According to SevenNet-0 (machine-learned potential), SnPb3Se2Te2 (space group Pm) has an E_form of -0.46 eV per atom. According to SevenNet-0 (machine-learned potential), B2 NiGa ((110) biaxial strain, ε = -3%) has a volume per atom of 12.1 A^3/atom. When unstrained NiGa (Pm-3m) is measured, the volume is 12.02 Å³/atom (diffraction). At the RPBE+D3 level, PbSiCl6 (space group C2) (-2.4% uniaxial strain along [100]) shows a hole effective mass (harmonic mean over directions) of 2.398 m_0. At the PBEsol level, ZnO (space group P6422) shows a calculated direct band gap of 0.633 eV. In experiments on ZnO (P63mc), the band gap is 3.2 eV (300 K). At the revPBE level, B2 RuAl (space group Pm-3m) (at 6 GPa) shows a N(E) within ~0.2 eV of EF of 0.771 states/eV per atom and an average Fermi velocity of 5.687 10⁵ m/s. At the RPBE level, MoFe3Ge4 (space group R3) (remark: doubtful: it includes the strain energy of another functional's geometry) shows an E_form of 0.03 eV per atom. According to PBEsol, WMo (space group Cmmm) has a calculated density of 14.97 g/cm^3, an avg. NN distance rNN of 2.721 Å, a lattice parameter along the a axis of 3.139 Å, a b-axis length of 4.446 Å, a length of lattice vector c of 4.448 Å and an average W-site bond length (8 nearest neighbors) of 2.721 Å. According to PET-MAD-S 1.6 (machine-learned potential), stannite CZTSe ((001) biaxial strain, ε = -1.6%) has an energy relative to the unstrained structure of 2.617 meV atom⁻¹ and a half-trace of the in-plane stress tensor (compression negative) of -1.152 GPa. At the LDA level, Ce3SnO8 (space group C2/m) (remark: doubtful: it includes the strain energy of another functional's geometry) shows an E_form of -3.29 eV per atom. According to PBEsol, a sheet of Sn2SSe has a calculated energy gap of 0.94 eV. At the PBEsol level, titanium dioxide (TiO2) (space group Pca2_1) (lattice fixed to that of HfO2) shows an avg. NN distance rNN of 1.908 Å and an average Ti-site bond length (7 nearest neighbors) of 2.145 Å. According to r2SCAN, CdHgCl2Br2 (space group Pm) (remark: doubtful: it includes the strain energy of another functional's geometry) has a ΔE relative to the P21/m ordered structure (0% unlike pairs) of 0.406 meV atom⁻¹. According to HSE06@PBE, BaSrLaRuO6 (space group R3) (-3% biaxial strain in the (0001) plane) has a magnetic moment per atom of 0.30 μB per atom. According to HSE06, ScPb2BiO6 (space group Fm-3m) (lattice fixed to that of ScPb2SbO6) has a calculated energy gap of 3.73 eV. According to PBEsol, chalcopyrite zinc silicon arsenide has an effective mass of electrons of 0.34 m_0. According to r2SCAN, LuYAl2O6 (space group Imm2) has a lattice parameter along the a axis of 5.187 Å, a b-axis length of 7.412 Å, a length of lattice vector c of 5.212 Å, a calculated density of 6.859 g/cm^3 and an avg. NN distance rNN of 1.949 Å. At the PBEsol level, Ni3CuAl4 (space group R-3m) ((0001) biaxial strain, ε = +2%) shows a N(E) within ~0.2 eV of EF of 0.341 states/eV per atom, an energy relative to the unstrained structure of 10.55 meV atom⁻¹ and a half-trace of the in-plane stress tensor (compression negative) of 6.825 GPa. At the PET-OMat-S (machine-learned potential) level, Y2SiWO8 (space group I-4) (+1.5% uniaxial deformation along [001]) shows a volume per atom of 12.0 A^3/atom. According to rigid-ion Morse (force field), Sr2TiSnO6 (space group I4/m) (+0.8% uniaxial deformation along [001]) has a volume per atom of 12.8 A^3/atom. At the PET-MAD-S 1.6 (machine-learned potential) level, a two-dimensional crystal of MoSSe shows an average two-dimensional elastic modulus E2D of 108.2 N/m. At the HSE06 level, a two-dimensional crystal of manganese phosphorus trisulfide (MnPS3) (remark: not the ground state) shows a magnetic moment per atom of 1.00 μB per atom. At the WC level, KPbAs (space group P6_3/mmc) shows a N(E) within ~0.2 eV of EF of 0.559 states/eV per atom. According to PBE, Fe3RhN (space group Pm-3m) (remark: doubtful) has a Hill-averaged shear modulus GH of 73.11 GPa, an E_VRH of 195.6 GPa, an elastic stiffness constant C11 of 333.8 GPa, an elastic stiffness constant C12 of 134.9 GPa, an elastic stiffness constant C44 of 59.40 GPa and a ν_VRH of 0.338. At the LDA level, Nb2O5 (space group I4/mmm) shows a lattice parameter along the a axis of 5.197 Å, a length of lattice vector c of 9.576 Å, a calculated density of 3.414 g/cm^3 and an avg. NN distance rNN of 1.895 Å. Experiment gives Nb2O5 (phase not stated) a density of 4.47 g/cm³. At the GW (G₀W₀@PBE) level, zinc-blende aluminum phosphide (space group F-43m) (under +3.38% shear between [110] and [001]) shows a calculated energy gap of 2.09 eV. Measurements on unstrained AlP (F-43m) find a band gap of 2.5 eV (300 K). According to PET-OMat-S (machine-learned potential), In2GaAsSb2 (space group Pmn2_1) (+1.2% uniaxial deformation along [100]) has a volume per atom of 32.1 A^3/atom. According to TPSS, a two-dimensional crystal of As4S3Se3 (remark: doubtful) has a VBM depth below vacuum of 5.50 eV. At the PET-MAD-S 1.6 (machine-learned potential) level, Ta3WC4 (space group P-1) (ordering with C2/m symmetry, 42% of pairs unlike) shows a volume per atom of 10.9 A^3/atom. At the PBEsol level, a two-dimensional crystal of MgFeClBr3 (uniaxial strain εyy = +1%, y in-plane and ⊥ shortest lattice vector) shows a lattice parameter along the a axis of 3.663 Å, a b-axis length of 6.495 Å, an avg. NN distance rNN of 2.541 Å, a thickness excluding van der Waals radii of 3.002 Å, a shortest Fe–neighbor distance in the first coordination shell of 2.494 Å and a first-shell Fe bond distance (max.) of 2.592 Å. According to PBE, layered LiTiO2 (space group R-3m) has a volume per atom of 9.3 A^3/atom. At the PBE level, cubic zirconia (under an applied pressure of 4 GPa) shows a calculated energy gap of 3.36 eV. In experiments on ZrO2 (cubic fluorite, Fm-3m) at ambient pressure, the band gap is 5.8 eV (indirect). According to EAM (force field), Ta7W (space group Im-3m) has a lowest Γ-point phonon frequency excluding acoustic modes (imaginary reported as negative) of 77.14 cm^-1.